Calculated properties

compound & space group & theory & remark & result & experiment \\
\hline
BaNb2O6 & Pbam & r²SCANh & - & theoretical smallest direct gap 4.50 eV; ρ_calc 5.61 g/cm³; ΔE vs. competing phases -54 meV/atom & BaNb2O6 (C2221): band gap 3.77 eV (powder, diffuse reflectance); BaNb2O6 (orthorhombic): density 5.44 g/cm³ (298 K) \\
Mg2ZrSn2Se8(0 0 1) surface & P2_12_12_1 & r2SCAN meta-GGA & - & E_surf 0.2 J/m^2 & - \\
RbAlAs2S5(0 1 -1) surface & P1 & r2SCAN meta-GGA & perhaps lowered by a distortion & E_surf 0.4 J/m^2 & - \\
Rh20As3P8 & P4/mmm & r2SCAN meta-GGA & - & volume per atom 15 Å3/atom & - \\